Calculated properties

Calculations on monoclinic NaO<sub>2</sub>Cl [C2/c] with DFT-HSE06 yield a volume of 15.6 Å^3/atom.
Calculations on tetragonal La<sub>2</sub>Ni<sub>2</sub>FeRuAl<sub>4</sub> [P-4m2] with SevenNet-l3i5 (machine-learned potential) yield a volume of 17.8 Å^3/atom.
As measured, NbCoTe2 (Cmce) has a volume of 22.05 Å³/atom (diffraction). With PET-OMat-S+D3(BJ) (machine-learned potential), we obtain for trigonal NbCoTe<sub>2</sub> [P3m1] a volume of 22.8 Å^3/atom.
With DFT-r2SCAN, we obtain for monoclinic Fe<sub>6</sub>Sn [C2/m] a volume of 12.9 Å^3/atom.
Calculations on cubic Sc<sub>3</sub>ZnO [Pm-3m] with SevenNet-l3i5 (machine-learned potential) yield a volume of 16.8 Å^3/atom.
With DFT-HSE06, we obtain for tetragonal FeGe<sub>2</sub> (iron digermanide) [P4<sub>2</sub>/mnm] a volume of 16.1 Å^3/atom.
Calculations on LiGaSTe [Cc] with PET-OMat-S (machine-learned potential) yield a volume of 25.2 Å^3/atom.
Calculations on hexagonal CoMg<sub>7</sub>Zn [P-6] with DFT-PBEsol yield a volume of 19.2 Å^3/atom.
With DFT-PBEsol, we obtain for tetragonal GdMn<sub>2</sub>Si<sub>2</sub> [I4/mmm] a volume of 15.3 Å^3/atom.
With DFT-r2SCAN, we obtain for orthorhombic Co<sub>3</sub>Cu<sub>4</sub> [Imm2] a volume of 11.2 Å^3/atom.
With HSEsol, we obtain for TiNb5Ta2C6 [Amm2] a volume of 12.0 Å^3/atom.
With DFT-PBEsol, we obtain for tetragonal SrCa<sub>5</sub>Zn<sub>4</sub> [P4/mmm] a volume of 27.6 Å^3/atom.
With DFT-r2SCAN, we obtain for orthorhombic HgZn<sub>4</sub>SSe<sub>4</sub> [F222] a volume of 23.3 Å^3/atom.
Calculations on tetragonal SnC<sub>6</sub>Si [I-4] with DFT-r2SCAN yield a volume of 8.9 Å^3/atom.
Calculations on RbNa2SbO4 [I-42m] with DFT-r2SCAN yield a volume of 17.0 Å^3/atom.
With DFT-PBEsol, we obtain for Ca4Ir2PdPtN4 [Fmmm] a volume of 16.4 Å^3/atom.
With PBEsol+D3, we obtain for Mg3HgTe2Se2 [Cmm2] a volume of 29.1 Å^3/atom.
Calculations on HfZrSSe3 [Cm] with PET-MAD-S 1.6+D3(BJ) (machine-learned potential) yield a volume of 24.7 Å^3/atom.
Calculations on Ba5SrSO5 [Cm] with DFT-PBEsol yield a volume of 21.8 Å^3/atom.
Calculations on monoclinic Sr<sub>2</sub>Ca<sub>6</sub>SiGe<sub>3</sub> [Pm] with PET-OMat-S+D3(BJ) (machine-learned potential) yield a volume of 28.1 Å^3/atom.
Calculations on orthorhombic CsYbI<sub>3</sub> [Pnma] with DFT-r2SCAN yield a volume of 45.8 Å^3/atom.
Measurements on ZnGeP2 (I-42d) find a volume of 20.05 Å³/atom (diffraction). With HSE12s, we obtain for chalcopyrite-type ZGP a volume of 20.1 Å^3/atom.
With DFT-PBEsol, we obtain for triclinic TaNbNi<sub>10</sub> [P-1] a volume of 11.4 Å^3/atom.
With MACE-MPA-0 (machine-learned potential), we obtain for La4AlSbSe2 [P2/m] a volume of 31.3 Å^3/atom.
With PET-OMat-S (machine-learned potential), we obtain for tetragonal Y<sub>5</sub>CuIn<sub>4</sub> [P4/mmm] a volume of 25.5 Å^3/atom.
Calculations on PtAg2Cu3 [R3m] with DFT-PBEsol yield a volume of 13.9 Å^3/atom.
With DFT (LDA), we obtain for monoclinic MgAgInSe<sub>2</sub>S [Cm] a volume of 25.2 Å^3/atom.
Calculations on tetragonal Co<sub>6</sub>LiZnGa<sub>4</sub> [I4/mmm] with HISS yield a volume of 11.1 Å^3/atom.
With DFT-r2SCAN, we obtain for In3Se2S2 [Imma] a volume of 25.7 Å^3/atom.
Calculations on orthorhombic BaSnZnSb<sub>2</sub> [Cmc2<sub>1</sub>] with DFT (LDA) yield a volume of 29.5 Å^3/atom.
Calculations on tetragonal La<sub>2</sub>Y<sub>4</sub>Li<sub>5</sub>Ag [I4/mmm] with DFT-PBEsol yield a volume of 25.3 Å^3/atom.
Calculations on Ba4SnF10 [I4/m] with DFT-r2SCAN yield a volume of 19.0 Å^3/atom.